crystal & symmetry & case & method & remark & top zone-centre optical mode [cm^-1] & experiment \\
\hline
Mg3CdZn4S8 & P3m1 & - & DFT-PBEsol & without LO-TO splitting & 413 & - \\
KNaAg₂C₄N₄ & #10 & under 8 GPa pressure & PBE0 & without LO-TO splitting & 2276 & - \\
AgI & #67 & - & PET-OMAD-S+D3(BJ) (machine-learned potential) & doubtful: it relaxed to a cell whose proportions differ from the given one's by over 8%; without LO-TO splitting & 222 & AgI (P63mc): highest zone-centre phonon = 112 cm⁻¹ (nanostructure, Raman scattering) \\
Cd₂Sn₂SSe₃ & #25 & lattice fixed to that of Pb₂Sn₂SSe₃ & DFT (r2SCAN) & without LO-TO splitting & 223 & - \\
ZrTeS₄ & #10 & - & DFT (LDA) & without LO-TO splitting & 319 & - \\
Ba₃Pb₂SnS₆ & #5 & - & DFT (r2SCAN) & without LO-TO splitting & 240 & - \\
Hg4BeSe4Te & Imm2 & - & DFT-PBEsol & without LO-TO splitting & 434 & - \\
NbMo₂Si₆ & #21 & (001) biaxial strain, ε = -2% & SevenNet-0 (machine-learned potential) & without LO-TO splitting & 361 & - \\
SrCaWMoO₈ & #82 & - & DFT (r2SCAN) & without LO-TO splitting & 924 & - \\
Al₂Te₂ClBr & #8 & - & rVV10 & without LO-TO splitting & 490 & - \\
Sc₂AsTe & #166 & - & hybrid DFT (HSE06) & without LO-TO splitting & 258 & - \\
Cd2Zn3S2Te3 & R3m & +1.6% biaxial strain in the (0001) plane & PET-OMat-S+D3(BJ) (machine-learned potential) & without LO-TO splitting & 307 & - \\